hexagonal RePtMo<sub>2</sub>S<sub>8</sub> [P-6m2]; r²SCAN+D3(BJ) (remark: without LO-TO splitting); maximum zone-center phonon frequency (no LO-TO splitting): 458 cm^-1
LiNbOsSi [F-43m]; HSE06; computed minimum direct band gap: 2.203 eV; directional harmonic mean hole mass ⟨1/m<sub>h</sub>*⟩⁻¹: 0.436 mₑ
orthorhombic TiNbMo<sub>3</sub>Al [Amm2]; HSE12s; volume: 16 Å3/atom
rhombohedral AuBiTe<sub>2</sub> [R-3m], cell parameters taken from InBiTe<sub>2</sub>; HSE06; near-Fermi-level density of states (DOS, window half-width ≈ 0.2 eV): 0.260 states/eV per atom; average electron speed at the Fermi level: 5.350 10⁵ m/s
tetragonal Ti<sub>3</sub>Cu<sub>2</sub> [I4/mmm]; LAK (remark: doubtful: it includes the strain energy of another functional's geometry); formation energy: 0.0 eV atom⁻¹
tetragonal CoPt<sub>3</sub>Ni<sub>4</sub> [P4/mmm]; HSE06 (remark: doubtful: it relaxed to a cell whose proportions differ from the given one's by over 8%); net spin moment: 0.9 Bohr magnetons per atom
Pb5S4Se [I4/mmm]; PBEsol; minimum optical phonon frequency ω<sub>min</sub> at the Γ point (imaginary modes negative): 25.85 cm^-1
beta-NaFeO2-type MgSiN<sub>2</sub>, +0.75% (100) biaxial strain; MS-PBEl; strain energy: 1.151 meV atom⁻¹; mean biaxial stress (tension positive): 2.638 GPa
monoclinic LiGaSSe [Cm]; rVV10; mean bond length between the Li site and its 4 nearest neighbours: 2.531 Å
tetragonal KAuC<sub>2</sub> [P4<sub>2</sub>/mmc]; r2SCAN; lattice constant a: 5.151 Å; cell parameter along the c axis: 7.440 Å; mass density: 4.376 g/cc; mean nearest-neighbour (NN) spacing: 1.917 Å; shortest C nearest-neighbour distance: 1.238 Å; longest C bond length in the first coordination shell: 1.238 Å
BNbO4 [I41/amd]; PBEsol; minimum optical phonon frequency ω<sub>min</sub> at the Γ point (imaginary modes negative): 140.5 cm^-1; lattice thermal conductivity (κ<sub>xx</sub> + κ<sub>yy</sub> + κ<sub>zz</sub>)/3 at room temperature: 40.14 W m⁻¹ K⁻¹; basal-plane (⊥ c) lattice thermal conductivity at room temperature: 36.11 W m⁻¹ K⁻¹; c-axis lattice thermal conductivity at room temperature: 48.19 W m⁻¹ K⁻¹; lattice thermal conductivity (κ<sub>xx</sub> + κ<sub>yy</sub> + κ<sub>zz</sub>)/3 at room temperature with one isotope per element: 40.32 W m⁻¹ K⁻¹
tetragonal YGaN<sub>2</sub> [P-4m2]; MVS; computed band gap E<sub>g</sub>: 1.1 eV
TaO2 [P-3m1]; TASK; near-Fermi-level density of states (DOS, window half-width ≈ 0.2 eV): 0.711 states/eV per atom; average electron speed at the Fermi level: 3.050 10⁵ m/s
tetragonal MgGeBi<sub>2</sub> [I-42d]; PBEsol; bulk modulus B: 36 GPa
trigonal SnGeSiO<sub>6</sub> [P312]; HSE06; formation energy: -2.0 eV atom⁻¹
tetragonal YRuRh<sub>2</sub>C [P4/mmm]; PET-OMat-S (machine-learned potential); minimum optical phonon frequency ω<sub>min</sub> at the Γ point (imaginary modes negative): 114.2 cm^-1
Ag4TiTe3S [Cm]; HSE06; lattice constant a: 8.943 Å; b lattice parameter: 9.110 Å; cell parameter along the c axis: 7.562 Å; mass density: 5.888 g/cc; mean nearest-neighbour (NN) spacing: 2.547 Å; cell angle beta (conventional cell): 125.1 degrees
trigonal KLuSe<sub>2</sub> [P-3m1]; PBEsol; static k value: 13
Ga2AlBSb4 [P-42m]; PBEsol; bulk modulus B: 61 GPa
sinoite (Si<sub>2</sub>N<sub>2</sub>O); PBEsol; volume: 12 Å3/atom; vs experimental value: volume = 11.82 Å³/atom (diffraction)
CdZn3W4Se16 [P2]; PET-OMAD-S (machine-learned potential); volume: 22 Å3/atom
alpha-Ge<sub>3</sub>N<sub>4</sub>, under uniaxial strain of +2.4% in the [11-20] direction; PBEsol0; computed band gap E<sub>g</sub>: 4.3 eV
2H-SiC, uniaxially strained by +2.4% along [1-100], zero transverse strain; r2SCAN; mean nearest-neighbour (NN) spacing: 1.896 Å; shortest Si nearest-neighbour distance: 1.896 Å; longest Si bond length in the first coordination shell: 1.912 Å
tetragonal ordered ZrSi<sub>0.5</sub>Ge<sub>0.5</sub>O<sub>4</sub> [I-4m2], +2% (110) biaxial strain, out-of-plane dimension fixed; PBEsol; minimum optical phonon frequency ω<sub>min</sub> at the Γ point (imaginary modes negative): 142.9 cm^-1; mean clamped-ion dielectric constant: 4.419; static refractive index n(0) averaged over directions: 2.102